Calculated properties

Compound & Space group & Case & Method & Remark & Result & experiment \\
\hline
YBO$_3$ (yttrium borate) & Pm$\bar{3}$m & - & SCAN & - & m$_e$* 0.47 m₀ & - \\
CsCdF3 & Pm-3m & on the lattice of CsMgF3 & DFT (LDA) & without LO-TO splitting & top zone-centre optical mode 664 cm⁻¹ & - \\
orthorhombic iron tetraboride & - & -2.4% biaxial strain in the (100) plane, other dimensions held & DFT-PBEsol & - & nearest-neighbor distance averaged over all atoms 1.731 angstrom; smallest first-neighbour distance of iron 1.962 angstrom; maximum first-shell bond length around iron 2.218 angstrom & - \\
fluorite-type CoSi2 & Fm-3m & +3% uniaxial strain along [111], other dimensions held & LDA (VWN) & - & computed electronic band gap 0.00 eV & - \\
Ba$_3$PbS$_4$ & Pm$\bar{3}$m & - & DFT-PBEsol & - & harmonic mean of the directional hole effective masses 0.217 m₀; G$_{VRH}$ 25.92 GPa; VRH-averaged elastic modulus E 66.01 GPa; elastic stiffness constant C$_{11}$ 112.0 GPa; elastic stiffness constant C$_{12}$ 16.78 GPa & - \\
AgCoP$_4$ & P2$_1$/c & on the lattice of CoAgAs4 & DFT-PBE & - & nearest-neighbor distance averaged over all atoms 2.292 angstrom; average of the 4 shortest interatomic distances from the P site 2.462 angstrom & - \\
CrMoN$_2$ & P4/mmm & - & DFT-PBE & doubtful & enthalpy of formation -0.23 eV atom⁻¹ & - \\
HT-lithium cobalt oxide & - & - & GW (G0W0 from PBEsol) & - & computed direct band gap 1.890 eV & - \\
PbSiSn & Pm & - & PET-MAD-S 1.6 (machine-learned potential) & - & atomic volume 31.6 Å3/atom & - \\
Li2Zn & I4/mmm & - & DFT-PBEsol & - & N(E) within ~0.2 eV of E$_F$ 0.390 states/eV per atom; ⟨v$_F$⟩ 7.805 10⁵ m/s & - \\
MnP-type palladium monogermanide & Pnma & - & PET-OMat-S (machine-learned potential) & - & lowest q = 0 optical phonon frequency ν$_{opt}$ (minus sign if imaginary) 83.53 cm⁻¹ & - \\
β-InSe & P63/mmc & - & PBE+D3 & - & atomic volume 29.8 Å3/atom & - \\
K$_2$MoO$_6$Ti & Amm2 & - & DFT-PBEsol & - & atomic volume 12.5 Å3/atom & - \\
F$_6$IK$_2$Pb & Fm$\bar{3}$m & - & DFT-r2SCAN & - & N(E) within ~0.2 eV of E$_F$ 0.884 states/eV per atom & - \\
orthorhombic ZnGeN2 & Pna21 & - & PET-OMat-S (machine-learned potential) & - & enthalpy of formation -0.25 eV atom⁻¹ & - \\
IrSi$_2$Ti & P2$_1$/m & +1% biaxial strain in the (001) plane & PET-MAD-S 1.6 (machine-learned potential) & - & atomic volume 14.2 Å3/atom & - \\
Al$_6$NbW & P4/mmm & at 16 GPa & DFT-r2SCAN & - & N(E) within ~0.2 eV of E$_F$ 0.349 states/eV per atom & - \\
Al$_2$As$_2$GaSb & Immm & at 2 GPa & SevenNet-0 (machine-learned potential) & - & atomic volume 20.1 Å3/atom & - \\
Na$_4$O$_3$Sn & Cc & - & r²SCAN+D3(BJ) & - & computed electronic band gap 2.13 eV & - \\
Si$_4$TaTiZr$_2$ & Pmmm & - & PET-OMAD-S (machine-learned potential) & - & atomic volume 16.2 Å3/atom & - \\
L12 Pd$_3$Pt & Pm$\bar{3}$m & - & EAM (force field) & - & bulk modulus 240 GPa & - \\
monoclinic lanthanum borate & - & -2% uniaxial strain along [001] & PET-MAD-S 1.6 (machine-learned potential) & - & atomic volume 12.7 Å3/atom & unstrained LaBO3 (P21/m): volume = 12.86 Å³/atom (diffraction) \\
ordered SrHf$_{0.5}$Ti$_{0.5}$O$_3$ & P4/m & -1.5% uniaxial strain along [001] & DFT-PBEsol & - & average transverse strain 0.438 % & - \\
IrNi & Fd$\bar{3}$m & - & DFT (LDA) & - & computed electronic band gap 0.00 eV & - \\
TaV$_2$W$_3$ & Cmmm & - & DFT-r2SCAN & - & N(E) within ~0.2 eV of E$_F$ 0.771 states/eV per atom & - \\
GeIn$_2$O$_7$Si & Cm & - & MACE-MPA-0 (machine-learned potential) & without LO-TO splitting & top zone-centre optical mode 1009 cm⁻¹ & - \\
Co$_2$CrFeN$_4$ & Cm & - & DFT-r2SCAN & - & smallest first-neighbour distance of nitrogen 1.760 angstrom; maximum first-shell bond length around nitrogen 1.889 angstrom & - \\
InPS4 & I-4 & +1% uniaxial strain along [100] & DFT-PBE & - & lowest q = 0 optical phonon frequency ν$_{opt}$ (minus sign if imaginary) 75.64 cm⁻¹; one-third of the trace of the high-frequency dielectric tensor 5.328; static refractive index n(0) averaged over directions 2.308 & unstrained InPS4 (I-4): refractive index = 2.4253 (at 508.6 nm, in the basal plane) \\
Ba$_2$AlNbO$_6$ (barium aluminum niobate) & Fm$\bar{3}$m & - & GW (G0W0 from PBE) & - & computed electronic band gap 4.43 eV & - \\
CuZr & Pm$\bar{3}$m & - & revPBE & - & N(E) within ~0.2 eV of E$_F$ 1.233 states/eV per atom; ⟨v$_F$⟩ 3.018 10⁵ m/s; spin polarization near E$_F$ -9.87 % & - \\
Ba$_2$O$_6$PbZr & Fm$\bar{3}$m & - & LAK & - & computed electronic band gap 2.78 eV & - \\
ordered Hf$_{0.5}$Zr$_{0.5}$O$_2$ & Pc & - & DFT-PBEsol & - & m$_e$* 1.89 m₀ & - \\